Computed values

Within hybrid DFT (HSE06), Au3CoSn3 [R-3] is found to have a ΔEf of -0.01 eV per atom.

orthorhombic Ag2CuF4 [Cmce, orthorhombic] (under biaxial strain of -0.5% in the (001) plane) was studied in DFT (r2SCAN), where its distance from silver to the furthest atom in its first coordination sphere equals 2.516 angstrom and its strain perpendicular to the (001) plane equals 0.960 %.

Within optPBE-vdW, tetragonal Al3Co4Si [P4/mmm, tetragonal] is found to have a total magnetic moment per atom of 0.16 μB/atom.

monoclinic SSe7W3Zr [Cm, monoclinic] was studied in r2SCAN+rVV10, where its calculated bandgap equals 0.00 eV.

Within r2SCAN+rVV10, triclinic CoFeGe4Y2 [P1, triclinic] (remark: doubtful: it includes the strain energy of another functional's geometry) is found to have a ΔEf of -0.54 eV per atom.

YTaNi2Sn2 [R3m] was studied in MACE-MPA-0 (machine-learned potential), where its elastic stiffness c44 equals 57.47 GPa, its Poisson's ratio (Voigt–Reuss–Hill average) equals 0.295, its vL (polycrystal) equals 4.607 km/s, its shear sound speed (polycrystalline) equals 2.485 km/s and its Debye temperature from elastic wave velocities equals 306.2 K.

Ca3HfGeO7 [I4mm] was studied in DFT (r2SCAN), where its ΔEf equals -3.05 eV per atom.

monoclinic Cd3Mg3SSe5 [Cm, monoclinic] was studied in MACE-MPA-0 (machine-learned potential), where its softest optical mode frequency at q = 0 (negative if unstable) equals 34.40 cm^-1.

Nb [Im-3m] was studied in TM, where its mean density of states in a window of roughly ±0.2 eV centred on EF equals 1.534 states/eV per atom and its average Fermi velocity equals 5.550 10⁵ m/s.

Within DFT (r2SCAN), monoclinic Ge6SSe2Te3 [C2/m, monoclinic] (at 0.5 GPa) is found to have a distance from selenium to the furthest atom in its first coordination sphere of 2.870 angstrom and a ΔV/V of -0.840 %.

double perovskite Ba2MnO6Re was studied in DFT (r2SCAN), where its total magnetic moment per atom equals 0.55 μB/atom. Measurements on it find a saturation moment per atom of 0.391 μB.

Within SOGGA, hexagonal Nb4Zn3 [P6/mmm, hexagonal] is found to have a V/N of 15.6 Å³ per atom.

rhombohedral Bi2GeTe4 [R-3m, rhombohedral] was studied in hybrid DFT (HSE06), where its electron band mass equals 0.12 m₀.

orthorhombic Mo2NbS8Sn [Amm2, orthorhombic] (-0.8% [001] uniaxial strain) was studied in GFN1-xTB (tight binding), where its mean density of states in a window of roughly ±0.4 eV centred on EF equals 0.555 states/eV per atom.

monoclinic Ca3Ni2Sr2 [C2/m, monoclinic] was studied in DFT (LDA), where its ΔEf equals 0.00 eV per atom.

Within Stillinger-Weber (force field), rhombohedral Hg2Te5Zn3 [R3m, rhombohedral] is found to have an incompressibility of 49 GPa.

tetragonal In3Pd4 [I4/mmm, tetragonal] (lattice fixed to that of Ag4In3) was studied in DFT (r2SCAN), where its mean nearest-neighbour (NN) spacing equals 2.802 angstrom and its average nearest-neighbor distance at the 10-coordinate Pd site equals 2.982 angstrom.

ZnHgSSe [P3m1] was studied in DFT-PBEsol (remark: without LO-TO splitting), where its highest phonon wavenumber at q = 0 (without LO–TO splitting) equals 296 cm^-1.

Within hybrid DFT (HSE06), rhombohedral AgCo2Sb4 [R-3m, rhombohedral] is found to have an incompressibility of 96 GPa.

Within hybrid DFT (HSE06), a freestanding sheet of AsO6SbU (+1% in-plane biaxial strain) (remark: doubtful) is found to have an electron affinity χ of 3.20 eV.

Within SCAN0, monoclinic Ca2NSbZn [P2_1/m, monoclinic] (+1% biaxial strain in (100), no Poisson relaxation) is found to have a calculated Eg^dir of 2.261 eV.

Within PET-MAD-S 1.6 (machine-learned potential), trigonal AgAlBaF6 [P312, trigonal] is found to have an incompressibility of 58 GPa.

hexagonal Mn5Pt [P-62m, hexagonal] (lattice fixed to that of Mn5Ni) was studied in SevenNet-l3i5 (machine-learned potential), where its isotropic shear modulus μ (Hill approximation) equals 76.91 GPa, its Young's modulus (Voigt–Reuss–Hill average) equals 218.1 GPa, its elastic stiffness c11 equals 586.5 GPa, its elastic stiffness c12 equals 463.9 GPa, its elastic stiffness c13 equals 317.6 GPa and its elastic stiffness c33 equals 623.7 GPa.

Within LDA (VWN), ReMo2PtTe8 [P2/m] is found to have a calculated bandgap of 0.00 eV.

trigonal Se6TaTiZr [P3m1, trigonal] (under biaxial strain of -1.5% in the (0001) plane) was studied in PBEsol+DMFT, where its largest long-lived d-shell local moment in the paramagnetic state equals 0.073 μ_B, its largest equal-time local magnetic moment of any d shell equals 1.470 μ_B and its mass enhancement m*/m equals 1.031.

Within rVV10, triclinic C6H2B2Cl2O4 [P-1, triclinic] (remark: doubtful) is found to have a direction-averaged hole mass mh (harmonic mean) of 1.899 m₀.

Within DSH, monoclinic BaHf2O7Zr [C2, monoclinic] (lattice fixed to that of BaZrTi2O7) is found to have a calculated bandgap of 6.79 eV.

monoclinic AsGa2In2P3 [Pm, monoclinic] was studied in DFT-PBEsol, where its ΔEf equals -0.24 eV per atom.

Within EAM (force field), tetragonal Pt5W [P4/mmm, tetragonal] is found to have a V/N of 15.5 Å³ per atom.

Within MS-B86bl, tetragonal Pb2Se2TeZn [I-4m2, tetragonal] (lattice fixed to that of Cd2ZnSe2Te) is found to have a mean density of states in a window of roughly ±0.2 eV centred on EF of 0.144 states/eV per atom.

tetragonal AsBr2Ca3Cl [P4/mmm, tetragonal] was studied in DD-r2SCANH, where its calculated Eg^dir equals 3.215 eV.

Within hybrid DFT (HSE06), triclinic CaGeO7SiZr [P1, triclinic] is found to have a calculated bandgap of 6.47 eV.